- B3 beryllium telluride, -2.25% [110] uniaxial strain: WC calculated band gap 2.7 eV [experimental value: unstrained BeTe (F-43m): band gap 2.8 eV (indirect)]
- Ta$_{2}$Nb$_{2}$Pt (Cm), +3.6% [010] uniaxial strain: HISS calculated band gap 0.0 eV
- HfSnO$_{4}$ (Cmmm): DD-RSH-CAM calculated band gap 5.5 eV
- In$_{3}$GaTe$_{2}$Se$_{2}$ (R3m): PBE0+SOC calculated band gap 0.9 eV
- Cs$_{4}$Cd$_{2}$SeS$_{3}$ (Cm): hybrid DFT (HSE06) calculated band gap 3.1 eV
- ordered Cs$_{0.5}$Rb$_{1.5}$Te (P$\bar{4}$m2): hybrid DFT (HSE06) calculated band gap 2.5 eV
- ZrSe2 (R-3m): GFN1-xTB (tight binding) (remark: doubtful: it relaxed to a cell whose proportions differ from the given one's by over 8%) calculated band gap 0.0 eV [experimental value: ZrSe2 (P-3m1): optical gap 1.2 eV (nominal composition, actually Se-deficient, optical measurements)]
- 1T-palladium diselenide, +2.25% shear deformation between [0001] and [1$\bar{1}$00]: DFT (LDA) calculated band gap 0.0 eV [experimental value: unstrained PdSe2 (Pbca): band gap 0.4 eV (powder, resistivity)]
- CsNaOsO4 (I-4), -1% biaxial strain in the (100) plane: hybrid DFT (HSE06) calculated band gap 2.6 eV
- Ag2CuTaTe4 (P-42m): DFT (r2SCAN) calculated band gap 1.4 eV
- Be$_{2}$HgZnSe$_{4}$ (P3m1): B3PW91 calculated band gap 1.8 eV
- RaTe$_{3}$ (P$\bar{4}$2$_{1}$m): HSEsol+SOC calculated band gap 1.2 eV
- cesium selenide (Cs$_{2}$Se) (Fm$\bar{3}$m): hybrid DFT (HSE06) calculated band gap 2.6 eV
- MnFe2Si (Fm-3m), +2.4% shear strain between [110] and [001]: hybrid DFT (HSE06) calculated band gap 0.0 eV
- CsNaPH (P3m1), at 3 GPa: QSGW calculated band gap 3.3 eV
- TiTaMnNi (F$\bar{4}$3m), same cell size and shape as TiTaMnIr: PBEsol+DMFT calculated band gap 0.0 eV
- KHg$_{2}$InSe$_{4}$ (I222): sX-LDA calculated band gap 1.6 eV
- InGa2AlAs4 (I-42m): DD-RSH-CAM calculated band gap 1.2 eV
- MgHg$_{4}$STe$_{4}$ (I$\bar{4}$m2): HISS+SOC calculated band gap 0.6 eV
- CaNi$_{2}$Ga (P6$_{3}$/mmc): hybrid DFT (HSE06) calculated band gap 0.0 eV
- Ca$_{2}$NiAuIn$_{4}$ (Amm2): hybrid DFT (HSE06) calculated band gap 0.0 eV
- Cu$_{2}$PdZn$_{3}$ (P4/mmm): DFT (LDA) calculated band gap 0.0 eV
- indium oxide (In$_{2}$O$_{3}$) (P6$_{3}$/mmc): hybrid DFT (HSE06) calculated band gap 2.2 eV [experimental value: In2O3 (cubic, Ia-3): band gap 2.8 eV (direct)]
- SrZnC$_{2}$O$_{6}$ (R$\bar{3}$), -0.75% equibiaxial strain in (10$\bar{1}$0): BEEF-vdW calculated band gap 4.0 eV
- NaInZrF$_{6}$ (P312): GW (G0W0@HSE06) calculated band gap 7.7 eV
- MgBeGe$_{2}$As$_{4}$ (I$\bar{4}$), same cell size and shape as MgBeSi$_{2}$As$_{4}$: HISS calculated band gap 1.7 eV
- Ag4Au2TaNbS8 (P-4m2): hybrid DFT (HSE06) calculated band gap 2.2 eV
- BeZn$_{3}$Se$_{3}$Te (R3m): r2SCAN+D3(BJ)-ATM calculated band gap 1.4 eV
- Zr$_{6}$Ta$_{3}$IrRh$_{2}$ (Cmmm): BEEF-vdW calculated band gap 0.0 eV
- CsKMgSe$_{2}$ (I$\bar{4}$m2): DFT (PBEsol) calculated band gap 1.5 eV
- L10 MnRh (P4/mmm): OFR2 calculated band gap 0.0 eV
- LiAuTe (F$\bar{4}$3m): HSEsol calculated band gap 0.0 eV